DFT results

formula & symmetry & case & method & remark & result & experiment \\
\hline
Ba2ZnMoO6 (barium zinc molybdenum oxide) & No. 225 & - & DFT-PBE & - & volume 13.7 Å³/atom & - \\
MoPBr & P63mc & sheet, 1 layer & r2SCAN+D3(BJ)-ATM & - & calculated E_gap 0.37 eV & - \\
intermetallic Cu3Al2 & - & thin film exposing the (001) face, about 10 Å thick ({103} on the underlying tetragonal axes), with Co for the outermost Al & DFT (LDA) & - & magnetization M 0.18 μB/atom & - \\
Cr3Si-type Mo3Pt & - & Au at the Pt position, 25% Au & TPSS & - & electronic DOS in a window of about ±0.4 eV centered on the Fermi energy 0.900 states/eV per atom & - \\
spinel CdCr2Se4 & - & neutral native Se interstitial, 28-atom cell & PBE0 & doubtful: the moment doesn't fit the electron count, so bands are partly filled on this k-mesh & calculated largest gap near EF 0.228 eV; calculated occupied-unoccupied gap 0.000 eV; net μ_spin per cell 23.5 μ_B; maximum local spin moment 3.200 μ_B & undoped CdCr2Se4 (Fd-3m): band gap 1.3 eV (300 K) \\
LaAlO3 (lanthanum aluminum oxide) & No. 140 & (100) surface plane, 10.8 Å film & PW91 & doubtful: it includes the strain energy of another functional's geometry & surface energy γ 1.19 J m⁻² & - \\
Al5P3As2 & No. 160 & - & DFT-PBEsol & - & volume 21.4 Å³/atom & - \\
(11-20)-oriented MgSiO3 surface & No. 161 & 9.7 Å film & DFT (r2SCAN) & - & EA 2.41 eV & - \\
WSiC2 & No. 156 & neutral C vacancy (next to 4 W), 32-atom cell & rSCAN & - & electronic DOS in a window of about ±0.4 eV centered on the Fermi energy 0.272 states/eV per atom & - \\
TiTaSi4 & P2/c & Zr substituting for Ti, 25% Zr & DFT-PBE & - & electronic DOS in a window of about ±0.4 eV centered on the Fermi energy 0.274 states/eV per atom & - \\
InGaO3 (indium gallium oxide) & No. 1 & Al at the Ga position (4-fold site), 1 in 6 & HSE06@PBE & - & calculated largest gap near EF 2.643 eV; calculated occupied-unoccupied gap 2.643 eV & undoped InGaO3 (β-Ga2O3 type, C2/m): band gap 3.3 eV (approximate) \\
YSbI6 & No. 146 & two-dimensional (2D) nanosheet, 2 layers & r2SCAN+D3(BJ) & - & mean nearest-neighbor separation 3.027 Å; thickness t measured between outermost atomic centres 10.45 Å; mean interlayer distance 6.944 Å & - \\
Sr2ZrRuO6 (strontium zirconium ruthenium oxide) & No. 87 & - & DFT-PBEsol & - & ΔHf -2.64 eV per atom & - \\
Tl3AsO4 & No. 173 & Si at the As position, 1 in 4 & DFT-PBEsol & doubtful & net μ_spin per cell 0.328 μ_B; maximum local spin moment 0.033 μ_B & - \\
TiNb2CN2 & Imm2 & Hf substituting for Nb (site 1 of 2), 25% Hf & TPSS & - & electronic DOS in a window of about ±0.4 eV centered on the Fermi energy 0.372 states/eV per atom & - \\
Ge3Si3N8 & No. 44 & neutral N vacancy (site 1 of 4), 28-atom cell & vdW-DF-C09 & - & calculated largest gap near EF 0.690 eV; calculated occupied-unoccupied gap 0.000 eV & - \\